According to DFT-PBEsol, trigonal Cd2 S1 Te1 (P3m1) (ε_biax = +3% in the (0001) plane) has a strain perpendicular to the (0001) plane of -2.545 %. According to PBE+D3, demicheleite-(Br) (bismuth thiobromide) (Pnma) has a CBM effective mass of 0.39 m0. According to PET-MAD-S 1.6 (machine-learned potential), orthorhombic Cd1 F1 H3 Mg1 (Amm2) (remark: doubtful: the cell is unstable against strain in DFT) has a bulk modulus K of 55 GPa. At the DFT-PBEsol level, a nanosheet of Br1 I1 Sr1 shows a calculated band gap E_g of 4.43 eV. According to PET-OMAD-S (machine-learned potential), In2PSb (P-4m2) (P-4m2 order with 33% unlike pairs) has an energy difference ΔE with respect to the Pmm2 ordered configuration of -2.817 meV per atom. When unstrained SnO2 (P42/mnm) is measured, the volume is 11.97 Å³/atom (diffraction). At the DFT-PBE level, rutile tin(IV) oxide (P4_2/mnm) (ε_biax = +1% in the (001) plane) shows an atomic volume of 12.8 A^3/atom. According to DFT (r2SCAN), monoclinic Co4 Nb1 Ni3 Si4 (Pm) has a DOS within ~0.4 eV of E_F of 0.733 states/eV per atom. At the DFT-PBEsol level, tetragonal Bi2 Hf1 Sb4 Sr1 (P4/mmm) (1 GPa) (remark: doubtful: the k-mesh, or the interpolation on it, may be too coarse) shows a total density of states (TDOS) at E_F of 0.732 states/eV per atom. According to SevenNet-0 (machine-learned potential), orthorhombic Nb1 Sb1 Te4 (Cmmm) (remark: doubtful: it relaxed to a cell whose proportions differ from the given one's by over 8%) has a lowest zone-center optical phonon frequency (negative if imaginary) of -49.51 cm-1. In the lab, HfN (Fm-3m) shows a shear modulus of 174 GPa (rock salt), a Young's modulus of 420 GPa (ceramic, 298 K, stoichiometric, porosity unknown), a C11 of 679 GPa (rock salt) and a C12 of 119 GPa (rock salt). At the DFT (r2SCAN) level, δ-hafnium(III) nitride shows a DOS within ~0.4 eV of E_F of 0.284 states/eV per atom, a Hill shear modulus of 167.4 GPa, a Young's modulus (Voigt–Reuss–Hill average) of 419.4 GPa, a C11 of 502.1 GPa, a C12 of 236.5 GPa and a C13 of 114.0 GPa. According to PET-MAD-S 1.6 (machine-learned potential), a sheet of ZrS2 (+1.5% uniaxial strain along a shortest lattice vector) (remark: without LO-TO splitting) has an ω_max(Γ) of 333 cm-1. According to DFT-PBE, wurtzite CdS (P63mc) (at 3 GPa) has a lowest zone-center optical phonon frequency (negative if imaginary) of 38.49 cm-1. At the DFT (r2SCAN) level, orthorhombic O6 Si2 Sn1 (C222) (+3% biaxial strain parallel to (100), zero out-of-plane strain) shows a CBM effective mass of 0.61 m0. At the DFT (r2SCAN) level, monoclinic Cd1 Mg1 O3 Zn1 (P2_1) shows a cell length a of 3.365 Å, a unit-cell parameter b of 5.185 Å, a c of 9.162 Å, a mass per unit volume of 5.285 g/cm^3, a mean nearest-neighbour (NN) spacing of 2.007 Å and an angle between the a and c axes of the conventional cell of 100.6 degrees. According to SevenNet-l3i5+D3(BJ) (machine-learned potential), monoclinic Ge1 O16 Ti1 Zr6 (C2) (ε_biax = -3.6% in the (001) plane) has a ΔE vs. the undeformed cell of 17.78 meV per atom and a mean in-plane stress (negative in compression) of -8.121 GPa. In the lab, Al2Te3 (phase not stated) shows a band gap of 2.4 eV. At the HSE06@PBE level, rhombohedral dialuminum tritelluride (R-3c) (remark: doubtful: the step to a band edge, which was taken from another method's bands, may not hold here) shows a calculated band gap E_g of 0.75 eV. At the LAK level, a nanosheet of S1 Sb2 Te2 (ε_biax = +1.5% in plane) (remark: doubtful: the k-points may have missed a band edge, or a crossing of bands) shows a conduction band minimum below the vacuum level of 5.21 eV. At the HSEsol level, orthorhombic Nb1 O4 Ru1 (Cmmm) (+1.6% axial strain along [100] at fixed cross-section) shows a magnetization M of 0.18 Bohr magnetons per atom. At the SevenNet-l3i5 (machine-learned potential) level, CoRu2Ni (Cm) shows a Hill shear modulus of 67.60 GPa, a Young's modulus (Voigt–Reuss–Hill average) of 184.4 GPa, a Hill-averaged Poisson ratio of 0.364, a longitudinal wave velocity of the polycrystalline aggregate of 5.423 km/s, an isotropic aggregate V_S of 2.506 km/s and an elastic Debye temperature θ_D of 363.8 K. According to DFT-PBEsol, Sr2H2ClBr (P4mm) (at 12 GPa) has a lowest zone-center optical phonon frequency (negative if imaginary) of 109.5 cm-1, an average ε_∞ of 4.361, an orientationally averaged refractive index in the long-wavelength limit of 2.088 and a Δn (n_e − n_o) of 0.014. Measurements on HfTiO4 (orthorhombic, Pbcn) find an optical gap of 3.42 eV (film, annealed, indirect allowed transition, XPS Hf:Ti 0.38:0.62, optical absorption). At the DFT-PBE level, HfTiO4 (Cm) (+3% biaxial strain in the (010) plane, other dimensions held) shows a calculated band gap E_g of 2.97 eV. In the lab, Cu2CdSnSe4 (I-42m) shows a volume of 24.26 Å³/atom (diffraction). At the DFT-PBEsol level, stannite Cu2CdSnSe4 (I-42m) shows an atomic volume of 24.1 A^3/atom. According to DFT-PBEsol, cubic Mg4 N4 V1 (P-43m) (AFM, alternating (111) planes) has a magnetization M of 0.00 Bohr magnetons per atom. At the PBE+D3(BJ) level, hexagonal Bi1 Se4 V1 (P-6m2) shows a DOS within ~0.2 eV of E_F of 0.539 states/eV per atom, a spin polarization P close to the Fermi level of -10.79 % and a maximum local spin moment of 1.018 μ_B.